Calculated properties

Task: estimate the r2SCAN+SOC result for Bi5MnLa3 (P63/mcm).
Answer: MAE per unit volume -4.58 MJ/m³ and magnetic anisotropy energy (MAE) -7.7 meV per magnetic atom

Q: What does HSE06 give for Se replacing Al in a-O60La20Al20 (⟨…⟩ over sites) (remark: this method missed its lab check; a learned potential made the glass; only 2 of 6 sites gave a value)?
A: The vertical (Franck–Condon) +2 → +1 transition level above the VBM is 2.51 eV, the vertical transition level (+2 → +1), depth below the conduction band minimum is 2.77 eV, the vertical (Franck–Condon) +1 → 0 transition level above the VBM is 5.16 eV and the vertical transition level (+1 → 0), depth below the conduction band minimum is 0.09 eV.

Q: What does r2SCAN+SOC give for Pt3Pd4Ni2 (C2/m)?
A: The m_orb(Ni) for M ∥ b is 0.043 Bohr magnetons and the orbital contribution to the Ni magnetic moment with spins oriented along [0.73 0 1] is 0.040 Bohr magnetons.

Q: What does r²SCAN give for YCu3O6H6Cl3 (P-3m1) (at a temperature of 300 K)?
A: The heat-capacity-weighted anharmonic linewidth-to-frequency ratio in percent is 3.4.

Q: What does r2SCAN+SOC give for IrPdBaO6 (P312)?
A: The palladium orbital moment m_orb for S ∥ c is 0.008 Bohr magnetons, the iridium orbital moment m_orb for S ∥ c is -0.035 Bohr magnetons, the oxygen orbital moment m_orb for S ∥ c is 0.017 Bohr magnetons, the orbital moment μL of Ir with magnetisation parallel to [1 −1 0] is -0.003 Bohr magnetons and the orbital moment μL of O with magnetisation parallel to [1 −1 0] is 0.012 Bohr magnetons.

Q: What does r2SCAN+SOC give for RhCoMo2 (Pmmm)?
A: The m_orb(Co) for M ∥ b is 0.050 Bohr magnetons.

Q: What does LDA give for AuLaSb2 (P4/nmm)?
A: The C11 is 130 GPa, the C12 is 55.6 GPa, the C13 is 63.6 GPa, the C33 is 96.2 GPa and the C66 is 48.1 GPa.

Task: estimate the r2SCAN+SOC result for Y2CoZn (P21/m).
Answer: orbital contribution to the Co magnetic moment with spins oriented along [−0.03 0 1] 0.081 Bohr magnetons, orbital contribution to the Zn magnetic moment with spins oriented along [−0.03 0 1] -0.002 Bohr magnetons, orbital contribution to the Co magnetic moment with spins oriented along [1 0 0.27] 0.081 Bohr magnetons and orbital contribution to the Zn magnetic moment with spins oriented along [1 0 0.27] -0.002 Bohr magnetons

Q: What does r2SCAN+SOC give for Al2ZnB28 (P1) (remark: The undoped crystal's own electrons and holes change the coefficient by 10 μV/K or more up to 10¹⁹ per cm³ at 900 K, and the second set's often at heavier doping and lower temperature too. Those values hang on the gap, and on giving electrons and holes the same relaxation time. r2SCAN usually makes a gap too narrow. HSE06 gives these bands a gap of 1.27 eV)?
A: The Seebeck coefficient along the maximum-conductivity direction at zero doping and T = 600 K is 11 μV/K and the Seebeck coefficient along the maximum-conductivity direction at zero doping and T = 900 K is -3 μV/K.

Task: estimate the r²SCAN result for Hf3Zr2Pt3 (P63/mcm).
Answer: principal component of the electric field gradient at the hafnium site -16.9 ×10²¹ V/m², Hf-site field-gradient asymmetry parameter 0.00 and maximum hafnium nuclear quadrupole resonance (NQR) frequency 295 MHz

Q: What does r2SCAN with HSE06 band edges give for V on Al's site in Ruddlesden-Popper SrLa2Al2O7 (I4/mmm)?
A: The E(+2/+1) - E_VBM is 2.17 eV, the E_CBM - E(+2/+1) is 2.20 eV, the E(+1/0) - E_VBM is 2.92 eV and the E_CBM - E(+1/0) is 1.45 eV.

Q: What does r2SCAN+SOC give for Co4CaB4 (P42/n)?
A: The cobalt orbital moment m_orb for S ∥ c is 0.013 Bohr magnetons and the mL(Co) with spins along the a direction is 0.011 Bohr magnetons.

Q: What does r2SCAN+SOC give for AuNi6Fe (P4/mmm)?
A: The iron orbital moment m_orb for S ∥ c is 0.051 Bohr magnetons and the mL(Fe) with spins along the a direction is 0.050 Bohr magnetons.

Task: estimate the r2SCAN with HSE06 band edges result for interstitial Sr in MgSrSi (Pnma) (optimal growth conditions for forming the defect) (remark: further charges may be stable).
Answer: formation energy with the Fermi level at midgap 3.24 eV

Q: What does HSE06+SOC give for holes in lutetium vanadate (Cmcm)?
A: The thermopower at 900 K for a doping level of 1e+18 cm⁻³ is 800 μV/K, the thermopower at 900 K for a doping level of 1e+19 cm⁻³ is 602 μV/K, the thermopower at 900 K for a doping level of 1e+20 cm⁻³ is 404 μV/K and the thermopower at 900 K for a doping level of 1e+21 cm⁻³ is 211 μV/K.

Task: estimate the r2SCAN+SOC result for FeLaO4 (I41/amd).
Answer: iron orbital moment m_orb for S ∥ c 0.016 Bohr magnetons and mL(Fe) with spins along the a direction -0.019 Bohr magnetons

Q: What does r2SCAN+SOC give for holes in La2SnO2S3 (Pnma)?
A: The maximum power factor per unit relaxation time (PF/τ) at 300 K is 7.7 ×10¹⁰ W/(m K² s), the maximum power factor per unit relaxation time (PF/τ) at 600 K is 18 ×10¹⁰ W/(m K² s) and the maximum power factor per unit relaxation time (PF/τ) at 900 K is 24 ×10¹⁰ W/(m K² s).

Task: estimate the r2SCAN+SOC result for MnZrAs (Pnma).
Answer: MAE per unit volume 0.043 MJ/m³ and magnetic anisotropy energy (MAE) 0.013 meV per magnetic atom

Task: estimate the r2SCAN+SOC result for holes in Zn6Ba3Si4TeO20 (C2/m).
Answer: maximum power factor per unit relaxation time (PF/τ) at 900 K 9.5 ×10¹⁰ W/(m K² s)

Q: What does r2SCAN+rVV10 give for a Tb(10-10)/NbAs(001) junction (remark: the work of separation and contact potential missed their lab checks)?
A: The W_sep is 2.32 J m-2 and the contact potential difference V_CPD is -1.04 eV.

Q: What does rev-vdW-DF2 give for Cu2Sb (P4/nmm)?
A: The formation enthalpy is 0.03 eV per atom.
In experiments on it, the formation enthalpy is -12 kJ/mol (thermochemical compilation).

Q: What does r²SCAN give for the Mössbauer signal from 193Ir nuclei in Ir2RhMg5 (Pbam)?
A: The quadrupolar splitting for Ir is 1.75 mm/s, the principal component of the electric field gradient at the iridium site is 10.4 ×10²¹ V/m² and the Ir-site field-gradient asymmetry parameter is 0.73.

Task: estimate the HSE06+SOC result for holes in CdCu2O4 (I41/amd).
Answer: thermopower at 300 K for a doping level of 1e+18 cm⁻³ 784 μV/K, thermopower at 300 K for a doping level of 1e+19 cm⁻³ 586 μV/K, thermopower at 300 K for a doping level of 1e+20 cm⁻³ 390 μV/K and thermopower at 300 K for a doping level of 1e+21 cm⁻³ 206 μV/K

Task: estimate the r²SCAN result for Sc4RuPt2 (R-3m).
Answer: principal component of the electric field gradient at the platinum site -4.67 ×10²¹ V/m² and Pt-site field-gradient asymmetry parameter 0.00